compound, symmetry, case, measured, theory, remark, result
tetragonal indium(II) telluride, -, under 6 GPa, "InTe (I4/mcm) at ambient pressure: band gap = 0.22 eV (polycrystal, optical absorption)", DFT-PBEsol, -, calculated E_g 0.0 eV
KLiH2Te2, Pm, -, -, r2SCANh, -, calculated smallest valence-to-conduction band gap at the same k-point 3.251 eV
Ta2W2Ge3Si5, Pm, "+3.6% [001] uniaxial strain, lateral dimensions fixed", -, DFT-r2SCAN, -, "near-Fermi-level density of states (DOS, window half-width ≈ 0.4 eV) 0.256 states/eV per atom; elastic strain energy 23.13 meV atom⁻¹; applied uniaxial stress (σ > 0 for tension) 13.59 GPa"
GaAl5P3Sb3, Cm, -, -, DFT (LDA), without LO-TO splitting, highest optical phonon frequency at Γ 422 cm⁻¹
HgZnSe2, P3m1, -, -, DFT (LDA), -, volume 25 Å3/atom
Ga7AlN8, Cm, -, -, MACE-MPA-0+D3(BJ) (machine-learned potential), -, ΔE_f -0.8 eV/atom
MgSiO3 (magnesium metasilicate), R32, -, "MgSiO3 (enstatite, Pbca): band gap = 8.8 eV (300 K, normal-incidence specular reflectance)", PBE0@PBE, -, calculated E_g 7.8 eV
Fe6PtPd, P4/mmm, -, -, EAM (force field), -, second-order elastic constant C44 82.73 GPa
vacancy-ordered double perovskite Rb2SnBr6, Fm-3m, -1.5% biaxial strain in the (110) plane, -, DFT-r2SCAN, -, volume 34 Å3/atom
TiPtSi, F-43m, at the lattice parameters of HfPtSi, -, DFT-PBEsol, without LO-TO splitting, highest optical phonon frequency at Γ 240 cm⁻¹
Pb4SiC3, P3m1, -, -, rev-vdW-DF2, -, ΔE_f 1.2 eV/atom
zinc-blende aluminium antimonide, -, +3% isotropic strain within the (001) plane, unstrained AlSb (F-43m): volume = 28.86 Å³/atom (diffraction), DFT-r2SCAN, -, volume 30 Å3/atom
Li4SrTe2Br2, P4/mmm, -, -, SevenNet-0+D3(BJ) (machine-learned potential), -, Voigt–Reuss–Hill shear modulus 8.69 GPa; Hill Young's modulus E_H 22.80 GPa; second-order elastic constant C11 29.95 GPa; second-order elastic constant C12 10.80 GPa; second-order elastic constant C13 14.20 GPa; second-order elastic constant C33 49.81 GPa
SnSeTe, -, sheet, -, DFT-r2SCAN, -, mean in-plane stiffness (2D Young's modulus) 45.74 N/m
InGaO2, P6_3/mmc, -, -, r2SCAN+rVV10, doubtful: it includes the strain energy of another functional's geometry, structural energy difference relative to the R3m form -220.5 meV atom⁻¹
Na, Im-3m, -, "C44 = 4.2 GPa (cubic, single crystal, 298 K, adiabatic), Poisson's ratio = 0.342 (bcc)", DFT-PBE, -, second-order elastic constant C44 6.12 GPa; Voigt-Reuss-Hill Poisson ratio ν_VRH 0.344
PtCoB2, P2_1/m, -, -, PET-OMat-S (machine-learned potential), -, Voigt–Reuss–Hill shear modulus 60.41 GPa; Hill Young's modulus E_H 167.7 GPa; Voigt-Reuss-Hill Poisson ratio ν_VRH 0.388; longitudinal wave velocity of the polycrystalline aggregate 5.211 km/s; transverse acoustic velocity v_T in polycrystalline form 2.228 km/s; Debye temperature Θ_D from the average sound velocity 355.2 K
SrAl2Si2, P-3m1, +2% uniaxial strain along [0001], -, PW91, -, calculated E_g 0.0 eV
Cu2In2S3Se, C2, -, -, vdW-DF-C09, -, volume 22 Å3/atom
SnGeBi4Se8, C2/m, -, -, DFT (LDA), -, ΔE_f -0.3 eV/atom
wurtzite gallium(III) antimonide, P6_3mc, "+2% biaxial strain in (10-10), no Poisson relaxation", -, DFT-PBEsol, -, average nearest-neighbor distance 2.667 Å; distance from antimony to the closest atom in its first coordination shell 2.667 Å; maximum distance from Sb to its first-shell neighbors 2.700 Å
Ga2PAs, Cm, +1.6% uniaxial strain along [001], "unstrained GaP0.5As0.5 (alloy, F-43m): band gap = 2.05 eV", HSE06@PBE, -, calculated E_g 1.7 eV
Mg2AuAg, Fm-3m, +1.5% isotropic strain within the (111) plane, -, r2SCAN+rVV10, -, "near-Fermi-level density of states (DOS, window half-width ≈ 0.2 eV) 0.249 states/eV per atom; mean magnitude of the group velocity on the Fermi surface 13.41 10⁵ m/s"
PdNi3Ge2Si2, Pm, uniaxially strained by -3% along [100], -, TPSS, -, "near-Fermi-level density of states (DOS, window half-width ≈ 0.2 eV) 0.313 states/eV per atom"